Computed values

compound & symmetry & case & functional & remark & result & observed \\
\hline
InGaSeTe & No. 160 & - & r2SCAN+D3(BJ) & - & calculated widest gap near the Fermi level 0.927 eV; calculated gap between filled and empty levels 0.927 eV & - \\
Na$_{2}$MoO$_{4}$ & No. 141 & substitutional vanadium impurity at the Mo site, substitution level 1/4 & DFT (r2SCAN) & - & net spin moment of the cell 1 μB; largest spin moment on one atom 0.236 μB & - \\
Cu$_{2}$WS$_{4}$ & - & substitutional As impurity at the S site in a sheet, x_As = 6.25% & DFT-PBEsol & - & net spin moment of the cell 1 μB; largest spin moment on one atom 0.207 μB & - \\
Ba2ZrTiO6 & P4mm & F substituting for O (next to 1 Ti), 1 in 24 & DFT (r2SCAN) & - & calculated widest gap near the Fermi level 2.886 eV; calculated gap between filled and empty levels 0.000 eV & undoped Ba2ZrTiO6 (alloy, Pm-3m): band gap = 3.3 eV (diffuse reflectance) \\
Ba4Zn2AsPBi2 & Cm & - & DFT-PBE & - & calculated band gap 0.40 eV & - \\
ZrTiO4 & C2/m & (100) surface, 10.3 Å film & DFT-PBEsol & - & ionization potential 5.85 eV & - \\
zinc-blende GaAs & - & - & HSE06@PBE & - & calculated smallest direct gap 0.774 eV & band gap = 1.43 eV (bulk) \\
WMo$_{2}$ (001) & No. 63 & film 6.7 angstroms in thickness & DFT (r2SCAN) & doubtful & density of states within about 0.2 eV of the Fermi level 0.814 states/eV per atom & - \\
wurtzite InN (11$\bar{2}$0) & No. 186 & film 7.2 angstroms in thickness & DFT (r2SCAN) & - & electron affinity 4.75 eV & InN (P63mc): electron affinity = 5.8 eV (approximate value) \\
Li$_{2}$GaAlO$_{4}$ (010) & No. 12 & film 4.3 angstroms in thickness & DFT (LDA) & doubtful: it includes the strain energy of another functional's geometry & surface energy 2.34 J/m² & - \\
WMoS$_{4}$ & - & freestanding sheet & BLYP & - & electron affinity 3.89 eV & - \\
FeB-type HfSi (100) & - & film 13.8 angstroms in thickness & DFT-PBE & - & density of states within about 0.2 eV of the Fermi level 0.492 states/eV per atom & - \\
In$_{4}$Te$_{2}$SeS & No. 8 & freestanding sheet, N = 2 layers & PBE+D3(BJ) & - & mean distance to the nearest neighbour 2.703 Å; height between the outermost atoms 13.96 Å; mean spacing of the layers 8.438 Å & - \\
half-Heusler TiCoAs & - & neutral vacancy on the Ti sublattice, 24-atom simulation cell & DFT-PBEsol & - & mean outward shift of the defect site's first shell of neighbours -0.042 Å; largest shift of a host atom 0.042 Å & - \\
Zr$_{2}$Rh (101) & No. 140 & film 8.4 angstroms in thickness & MACE-MPA-0 (machine-learned potential) & - & surface energy 1.65 J/m² & - \\
GaAlP$_{2}$ & No. 160 & - & GFN1-xTB (tight binding) & - & volume 21.9 Å³ per atom & - \\
WMoSSe$_{3}$ & No. 31 & - & PBE+D3(BJ) & - & lattice constant a 3.247 Å; lattice constant b 12.64 Å; lattice constant c 5.618 Å & - \\
SnGeSeTe (11$\bar{2}$0) & No. 160 & film 8.4 angstroms in thickness & revPBE & doubtful: it includes the strain energy of another functional's geometry & surface energy 0.20 J/m² & - \\
fcc Al & - & neutral native Al interstitial, 27-atom supercell, elemental reference states & PET-OMAD-S (machine-learned potential) & - & formation energy 3.89 eV & - \\
CdO & No. 225 & - & DFT-PBEsol & - & formation energy -1.06 eV per atom & formation enthalpy = -258.2 kJ/mol (monteponite) \\
In$_{5}$GaAl$_{2}$As$_{8}$ & No. 6 & - & DFT-PBE & doubtful: it includes the strain energy of another functional's geometry & energy of mixing from Ga3AlAs4 and In3AlAs4 in the Pm structure 2.083 meV/atom & - \\
Sn$_{2}$Ge$_{2}$Se$_{3}$S$_{5}$ & - & freestanding sheet & PET-OMat-S (machine-learned potential) & - & energy of mixing from SnGeSe4 and SnGeS4 as such sheets 0.550 meV/atom & - \\
In$_{2}$SeS & - & neutral vacancy on the Se sublattice in a sheet, 36-atom supercell, elemental reference states & MACE-MPA-0 (machine-learned potential) & - & formation energy 2.11 eV & - \\
La$_{3}$ScO$_{6}$ & No. 146 & - & SevenNet-l3i5+D3(BJ) (machine-learned potential) & - & shear modulus (Hill average) 44.73 GPa; Young's modulus (Hill average) 118.5 GPa; elastic constant C11 221.7 GPa; elastic constant C12 122.7 GPa; elastic constant C13 73.90 GPa; elastic constant C33 116.6 GPa & - \\